DFT results

formula; space group; case; theory; remark; result; lab value
D022 TaPd3; I4/mmm; +2.4% strain applied along the [100] axis; HSE; -; volume per atom 15.2 Å^3/atom; unstrained TaPd3 (I4/mmm): volume 15.01 Å³/atom (diffraction)
SnSc2Se4; R-3m; -; rVV10; -; ΔEf -1.27 eV per atom; -
Sc2Te3; R-3c; -; GGA-PBEsol; -; volume per atom 29.2 Å^3/atom; Sc2Te3 (Fddd): volume 29.41 Å³/atom (298 K, diffraction)
ZrTiMo; P3m1; -; PET-OMAD-S (machine-learned potential); without LO-TO splitting; highest phonon wavenumber at q = 0 (without LO–TO splitting) 200 cm-1; -
monoclinic As2Se3; -; +0.75% (010) biaxial strain; HSE06+D3(BJ); -; calculated VBM–CBM gap 2.08 eV; unstrained As2Se3 (P21/c): band gap 1.85 eV
BaZrPb2O6; P4mm; -; PBEsol0; -; frequency of the lowest Γ-point optical mode (negative values denote imaginary frequencies) -102.5 cm-1; -
BaCaMg; P4/nmm; -; GGA-PBEsol; -; volume per atom 39.6 Å^3/atom; -
MnZnS2; P-4m2; -; HSE06+BSE; -; n(589 nm) with excitonic effects 2.708; -